DFT results

Crystal; Symmetry; Case; Method; Remark; Result; measured
ordered PbZn2S2.5Se0.5; #160; -; PET-MAD-S 1.6 (machine-learned potential); -; volume 24.4 Å³/atom; -
ordered WGe0.5Si1.5; #129; -; WC; -; density of states within about 0.4 eV of the Fermi level 0.162 states/eV per atom; -
Ba2CdCu; #160; -; PBEsol; -; elastic Debye temperature 102.1 K; -
Co2PdNi3As3; Amm2; -; PET-OMat-S (machine-learned potential); -; "shear modulus (Hill average) 44.98 GPa; Young's modulus (Hill average) 123.6 GPa; highest zone-centre vibration of the computed cell 302.8 cm⁻¹; energy of mixing from CoNiAs and PdNiAs in the P-62m structure 4.524 meV/atom; Poisson's ratio (Hill average) 0.374; longitudinal speed of sound in a polycrystal 4.984 km/s"; -
GaSb3Se4Te2; #160; +1.6% biaxial strain in (0001), no Poisson relaxation; optB88-vdW; -; "density of states within about 0.2 eV of the Fermi level 0.093 states/eV per atom; energy relative to the unstrained cell 4.233 meV/atom; mean in-plane stress, positive in tension 1.474 GPa"; -
Lu3CuO6; #2; +1% uniaxial strain parallel to [100]; HSE06; without LO-TO splitting; highest zone-center phonon 655 cm-1; -
SnO2; #205; using the PbO2 cell parameters; PBEsol; doubtful: the gap is so narrow that the bands may be crossed or inverted; calculated band gap 0.05 eV; SnO2 (P42/mnm): band gap 3.5 eV (n-type electrode)
In4Al2AsSb5; #156; -1% biaxial strain parallel to (0001); PBEsol; -; volume 31.2 Å³/atom; -
AgMgBO3; #2; -; r²SCAN; doubtful; hole mass (harmonic mean over directions) 2.377 m_e; -
Ca3PBrI2; Pm; -; r²SCAN; -; "mean electronic relative permittivity 3.708; long-wavelength refractive index (mean over directions) 1.925"; -
AgMg2GaO4; #121; [001]–[100] shear strain: +3.38%; SOGGA; -; lowest optical phonon at the zone centre (negative if imaginary) 82.08 cm⁻¹; -
Y2InGa; Amm2; -; r²SCAN; -; resistivity at 300 K 49.8 μΩ cm; -
Ti2V3Pd; #166; using the Ti2V3Ni cell parameters; HSE06; -; calculated band gap 0.00 eV; -
InGa2Al3N6; P3m1; -; LDA; -; volume 11.3 Å³/atom; -
ScNb2B6; #191; -; PBEsol; -; bulk modulus 271 GPa; -
K2SrSnTe4; #121; -0.75% uniaxial strain parallel to [100]; EV93; -; calculated band gap 1.31 eV; -
PtSSe; #166; -; HSE06+D3(BJ); -; calculated band gap 0.18 eV; -
Sc2Co3Al; #166; -; AM05; -; density of states within about 0.2 eV of the Fermi level 1.187 states/eV per atom; -
KLi2F3; I4/mmm; -; r2SCAN-L; -; formation energy -2.97 eV/atom; -
ordered Ta0.5Nb0.5SiC2; #156; -1.5% biaxial strain parallel to (10-10); PBEsol; -; volume 11.9 Å³/atom; -
Ba2VO4; I4/mmm; +2% biaxial strain in the (100) plane; HSE06; -; magnetic moment 0.14 μB/atom; -
Mg2HgZn3Se6; #156; -; PBEsol; -; "elastic constant C13 36.89 GPa; elastic constant C33 96.20 GPa; elastic constant C44 16.09 GPa; Poisson's ratio (Hill average) 0.343; longitudinal speed of sound in a polycrystal 3.962 km/s; transverse speed of sound in a polycrystal 1.938 km/s"; -
CrB-type CaSi; #63; -; PET-OMAD-S (machine-learned potential); without LO-TO splitting; highest zone-center phonon 381 cm-1; CaSi (Cmcm): highest zone-centre phonon 355.9 cm⁻¹ (film, micro-Raman at room temperature)
CaZn2O3; #186; -; HSE06; -; calculated band gap 2.94 eV; -
Mn2FeNi; Pmm2; at 2 GPa; SG4; -; volume 10.1 Å³/atom; -
MoNi3; #47; -; MACE-MPA-0 (machine-learned potential); -; formation energy 0.00 eV/atom; -
ordered ZrTe0.5S0.5; #26; -; r2SCAN+SOC; doubtful: the cell and its end members may not have kept one structure; energy of mixing from ZrTe and ZrS in the Pnma structure 120.3 meV/atom; -
AuNiP; P4/nmm; -; PET-OMat-S (machine-learned potential); without LO-TO splitting; highest zone-center phonon 329 cm-1; -
Hf4SnPbAs6; I-42m; -; r²SCAN; -; lowest optical phonon at the zone centre (negative if imaginary) 34.21 cm⁻¹; -
Mg2ZnSTe2; #44; -; PET-OMat-S (machine-learned potential); without LO-TO splitting; highest zone-center phonon 311 cm-1; -
Au; Fm-3m; +3% biaxial strain in the (111) plane, other dimensions held; SevenNet-0 (machine-learned potential); -; "energy relative to the unstrained cell 24.37 meV/atom; mean in-plane stress, positive in tension 6.538 GPa"; -
TiIrGe; #187; +1.5% uniaxial strain parallel to [0001]; PBEsol; -; "density of states within about 0.2 eV of the Fermi level 0.701 states/eV per atom; mean Fermi velocity 4.000 10⁵ m/s; energy relative to the unstrained cell 3.600 meV/atom; uniaxial stress, positive in tension 4.887 GPa"; -